GaInN2 [P3m1, No. 156] | PBEsol | cell volume per atom: 13.4 Å3/atom
SnSiO4 [Immm, No. 71] | MACE-MPA-0 (machine-learned potential) | cell volume per atom: 10.3 Å3/atom
BiSbTe3 [C2/m, No. 12] | PBE+D3 | cell volume per atom: 34.2 Å3/atom
Zn4SeS3 [P-43m] | PBEsol+D3(BJ) | cell volume per atom: 19.9 Å3/atom
Sn3GeTe2Se2 [Cm, No. 8] | PBEsol | cell volume per atom: 27.9 Å3/atom
Ti2AlKO6 [Amm2, No. 38] | MACE-MPA-0 (machine-learned potential) | cell volume per atom: 16.8 Å3/atom
B1 BaS | PBE | cell volume per atom: 33.4 Å3/atom; vs lab value: volume = 32.58 Å³/atom (diffraction)
NbTa [Pm-3m, No. 221] | PBEsol | cell volume per atom: 17.6 Å3/atom
Al2CS [R3m] | SevenNet-0 (machine-learned potential) | cell volume per atom: 15.6 Å3/atom
AlInN2 [Cm, No. 8] | PET-OMat-S (machine-learned potential) | cell volume per atom: 13.1 Å3/atom
InScN2 [P3m1, No. 156] | PET-OMAD-S (machine-learned potential) | cell volume per atom: 14.8 Å3/atom
SrAl2Si2 [P-3m1] | PET-OMAD-S (machine-learned potential) | cell volume per atom: 22.1 Å3/atom
GaB5N5As [P1] | PBE+D3(BJ) (remark: doubtful: it relaxed to a cell whose proportions differ from the given one's by over 8%) | cell volume per atom: 12.3 Å3/atom
2H-Ag | PET-OMAD-S (machine-learned potential) | cell volume per atom: 16.6 Å3/atom; vs lab value: volume = 17.81 Å³/atom (diffraction)
Y4Sb2S3 [P-6m2] | r2SCAN | cell volume per atom: 27.6 Å3/atom
Hg2CdZnS4 [P-42m, No. 111] | Stillinger-Weber (force field) | cell volume per atom: 23.7 Å3/atom
CrAs [Pnma] | PBE | cell volume per atom: 15.9 Å3/atom; vs lab value: volume = 15.57 Å³/atom (diffraction)
SnGeSi [C2/m, No. 12] | PET-OMAD-S (machine-learned potential) | cell volume per atom: 25.2 Å3/atom
ReMo2 [Fmmm, No. 69] | PBE | cell volume per atom: 15.6 Å3/atom
LaCuOTe [P4/nmm] | PBEsol | cell volume per atom: 19.6 Å3/atom
MgAg2GeTeS3 [Cc, No. 9] | PBEsol | cell volume per atom: 23.4 Å3/atom
AlIn3N4 [P3m1, No. 156] | PET-OMat-S (machine-learned potential) | cell volume per atom: 14.7 Å3/atom
Zr2CaBaO6 [Imm2, No. 44] | rigid-ion Morse (force field) | cell volume per atom: 14.0 Å3/atom
NiZrSi2 [Pmn21, No. 31] | LDA | cell volume per atom: 13.7 Å3/atom
Ga3As2Sb [Imm2] | PET-OMat-S (machine-learned potential) | cell volume per atom: 25.8 Å3/atom
Al3NP2 [P3m1, No. 156] | PBEsol | cell volume per atom: 16.8 Å3/atom
Ga3Al [Pm-3m, No. 221] | r2SCAN | cell volume per atom: 17.1 Å3/atom
Ti2N2S [Cmc21] | SevenNet-0 (machine-learned potential) | cell volume per atom: 18.6 Å3/atom
PtAlMo6 [Pm-3, No. 200] | PBE | cell volume per atom: 15.5 Å3/atom
Pb2OFCl [Cmme, No. 67] | SevenNet-l3i5 (machine-learned potential) | cell volume per atom: 22.1 Å3/atom; vs lab value: volume = 20.66 Å³/atom (diffraction)
WMo4 [Fmmm] | PET-MAD-S 1.6 (machine-learned potential) | cell volume per atom: 15.9 Å3/atom
In6PNAs2Sb2 [P1, No. 1] | PBE | cell volume per atom: 28.3 Å3/atom